Simulation summary

## wurtzite ZnO in P6$_3$mc, #186
r2SCAN+D3(BJ) results
computed electronic band gap: 1.16 eV
measured: band gap = 3.35 eV (hexagonal)

## cubic La$_3$Al in Pm$\bar{3}$m, #221, on the lattice of La3In
DFT (r2SCAN) results
computed electronic band gap: 0.00 eV
measured: unstrained La3Al (Pm-3m): band gap = 0 eV (a metal, no gap)

## CdAl4O7 in C2/c, +2.4% uniaxial strain along [100], other dimensions held
AM05 results
computed electronic band gap: 2.96 eV

## ZrSiO4 in P4/mmm
DFT-PBEsol results
computed electronic band gap: 0.00 eV
measured: ZrSiO4 (I41/amd): band gap = 7.1 eV (estimate from synchrotron-excited luminescence spectra)